DFT results

compound & symmetry & system & experiment & method & remark & result \\
\hline
orthorhombic lithium cuprate & Immm & F$_{O}$ defect, F doping level: 10% & - & DFT (PBE) & doubtful & total spin moment per cell 4 μ_B; maximum atom-resolved spin moment 0.541 μ_B \\
monoclinic SnSSe & Cm & - & SnSSe (alloy, P-3m1): band gap 1.59 eV (nanostructure, diffuse reflectance) & vdW-DF & - & computed bandgap 0.8 eV \\
NiS & P42/mmc & (101) surface, 14.2 Å film & - & DFT-LDA & doubtful: it includes the strain energy of another functional's geometry & surface energy σ 0.7 J m-2 \\
tetragonal ordered Sn$_{0.5}$Si$_{0.5}$O$_2$ (100) surface & I$\bar{4}$ & 10.5 Å slab & - & DFT (PBEsol) & - & E$_{vac}$ − E$_{CBM}$ 5.5 eV \\
zinc-blende aluminum arsenide & - & Al$_{As}^{×}$ defect, simulation box of 54 atoms & - & PBE0 & - & computed gap between the highest occupied and lowest unoccupied levels 0.902 eV; maximum atom-resolved spin moment 0.170 μ_B \\
trigonal ordered Ta$_{0.5}$Nb$_{0.5}$N & P$\bar{3}$m1 & - & - & SevenNet-l3i5 (machine-learned potential) & - & G$_{Hill}$ 172.2 GPa; Hill-averaged Young's modulus 438.4 GPa; elastic tensor component C$_{11}$ 525.8 GPa; elastic tensor component C$_{12}$ 247.6 GPa; elastic tensor component C$_{13}$ 143.7 GPa; elastic tensor component C$_{33}$ 787.3 GPa \\
orthorhombic Nb$_2$OC & Imm2 & - & - & DFT (PBEsol) & - & G$_{Hill}$ 203.5 GPa; Hill-averaged Young's modulus 495.3 GPa \\
thallium(I) oxide & - & freestanding sheet & - & DFT-LDA & - & ionization potential (IP) 4.9 eV \\
anti-ThCr2Si2-type Ce$_2$BiO$_2$ & - & - & - & revPBE+D3(BJ) & - & electronic density of states near the Fermi level (within about 0.2 eV) 0.181 states/eV per atom; spin polarization near the Fermi level 1.41 %; maximum atom-resolved spin moment 1.027 μ_B \\
SrSi2 & P4332 & (001) surface, 9.7 Å film & bulk SrSi2 (SrSi2 type, P4332): band gap 0.04 eV (thermal gap from carrier density at 180-300 K, Hall carrier density) & r²SCAN+D4 & - & computed bandgap 0.0 eV \\
monoclinic Li$_3$Al$_2$GaO$_6$ & C2/m & - & - & HSE06@PBE & - & computed widest band gap in the vicinity of the Fermi level 7.160 eV; computed gap between the highest occupied and lowest unoccupied levels 7.160 eV \\
WMoTe4 & P-6m2 & V substituting for W, 1 in 4 & - & DFT (PBEsol) & doubtful: the moment doesn't fit the electron count, so bands are partly filled on this k-mesh & total spin moment per cell 0.590 μ_B; maximum atom-resolved spin moment 0.485 μ_B \\
monoclinic W$_3$GeSi$_5$ (001) surface & C2 & 19.9 Å slab & - & DFT (PBE) & doubtful: it includes the strain energy of another functional's geometry & surface energy σ 1.9 J m-2 \\
MgCuAl$_2$ & - & film, in (001) orientation,, with a thickness of about 14 Å & - & DFT (PBEsol) & - & electronic density of states near the Fermi level (within about 0.2 eV) 0.357 states/eV per atom \\
Al4As3Sb & R3m & (11-20) surface, 6.2 Å film & - & DFT (PBE) & - & surface energy σ 0.7 J m-2 \\
NiP2 & - & (001) film, about 14 Å thick, with Se for the outermost P & - & DFT (PBEsol) & - & mean nearest-neighbour distance 2.214 Å; out-of-plane distance between the outermost atoms 12.45 Å; nearest-neighbour separation between a substitutional atom and the host film 2.304 Å \\
rhombohedral ordered In$_{0.5}$Ga$_{0.5}$As$_{0.5}$Sb$_{0.5}$ & R3m & Cd$_{Ga}$ defect, substitution level 1/7 & - & PET-MAD-S 1.6 (machine-learned potential) & - & substitutional energy 0.1 eV \\
cubic lithium antimonide & Pm$\bar{3}$m & - & Li3Sb (Fm-3m): volume 17.75 Å³/atom (diffraction) & DFT-LDA & - & volume per atom 17 Å3/atom \\
TaW2MoS8 & Pmm2 & Nb substituting for W (site 1 of 2), 25% Nb & - & revPBE & - & electronic density of states near the Fermi level (within about 0.4 eV) 0.320 states/eV per atom \\
monoclinic silica & C2 & Al$_{Si}$ defect (site 2 of 4), Al doping level: 12.5% & - & DFT-LDA & - & total spin moment per cell 1 μ_B; maximum atom-resolved spin moment 0.117 μ_B \\
orthorhombic ordered ZnS$_{0.4}$Se$_{0.2}$Te$_{0.4}$ (010) surface & Imm2 & 6.2 Å slab & - & DFT (PBE) & - & computed E$_g$ (direct) 1.357 eV \\
BaSrBiCl & P4/mmm & (110) surface, 9.9 Å film & - & PBE+D3(BJ) & - & E$_{vac}$ − E$_{CBM}$ 2.6 eV \\
hexagonal ordered NiS$_{0.5}$Se$_{0.5}$ (11$\bar{2}$0) surface & P$\bar{6}$m2 & 7.1 Å slab & - & DFT (PBE) & - & electronic density of states near the Fermi level (within about 0.2 eV) 1.094 states/eV per atom \\
NaInS2 & R-3m & Se substituting for S, 1 in 14 & - & MACE-MPA-0 (machine-learned potential) & - & substitutional energy 0.2 eV \\